Computed values

[PBE0@PBE] zinc-blende ZnSe (110) [F-43m, No. 216], 6.0 Å film: valence band maximum below the vacuum level = 6.74 eV [observed: ionisation energy = 6.82 eV ((110) face)]
[HSE06@PBE] stishovite (silicon(IV) oxide), (100) facet, 8.5 Å film: calculated energy gap = 6.51 eV [observed: bulk SiO2 (P42/mnm): optical gap = 8.75 eV (single crystal, 290 K, optical absorption threshold)]
[PBEsol] silver tantalate [R-3c, No. 167]: calculated energy gap = 1.85 eV
[LDA] Ge2SbBiS5 [P3m1, No. 156], nanosheet, 2 layers (remark: doubtful): valence band maximum below the vacuum level = 5.69 eV